Calculated properties

According to DFT-PBEsol, W2MoO9 in No. 65 has a heat of formation of -2.07 eV per atom.
At the DFT (LDA) level, yttrium tantalate in No. 13 shows a heat of formation of -3.63 eV per atom. Measurements on it find a formation enthalpy of -2067 kJ/mol (M' monoclinic, powder, 298 K, oxide melt solution calorimetry with literature oxide enthalpies).
According to PET-OMat-S (machine-learned potential), Co2Ni2Ag in No. 166 has a heat of formation of 0.22 eV per atom.
At the r2SCAN+D3(BJ) level, Cs2PbCdBr6 in P4/mmm (remark: doubtful: it includes the strain energy of another functional's geometry) shows a heat of formation of -1.64 eV per atom.
At the MACE-MPA-0+D3(BJ) (machine-learned potential) level, Ga6NAs5 in No. 156 shows a heat of formation of -0.21 eV per atom.
At the DFT (LDA) level, K6TaNbO16 in No. 5 (remark: doubtful: it includes the strain energy of another functional's geometry) shows a heat of formation of -1.69 eV per atom.
According to DFT-PBEsol, AuAgIn8 in No. 21 has a heat of formation of -0.05 eV per atom.
According to DFT-PBEsol, In2PN in No. 160 has a heat of formation of 0.06 eV per atom.
At the DFT-r2SCAN level, AgNbO2S in No. 46 (remark: doubtful: it includes the strain energy of another functional's geometry) shows a heat of formation of -1.65 eV per atom.
According to SevenNet-0 (machine-learned potential), TiHI in No. 194 has a heat of formation of -0.23 eV per atom.
According to PBE+D3, MgHg2PbS4 in P3m1 (remark: doubtful: it includes the strain energy of another functional's geometry) has a heat of formation of -0.75 eV per atom.
According to DFT (LDA), tetragonal thallium indium ditelluride in No. 140 (remark: doubtful: it includes the strain energy of another functional's geometry) has a heat of formation of -0.26 eV per atom.
According to PET-OMat-S (machine-learned potential), GaAl3As3Sb in No. 44 has a heat of formation of -0.34 eV per atom.
At the DFT-PBE level, Ni3Pd in No. 65 shows a heat of formation of 0.15 eV per atom.
At the DFT-PBE level, Ba2PbSnO6 in P4/mmm (remark: doubtful: it includes the strain energy of another functional's geometry) shows a heat of formation of -1.88 eV per atom.
According to SevenNet-l3i5 (machine-learned potential), Y3TaO7 in No. 65 has a heat of formation of -3.35 eV per atom.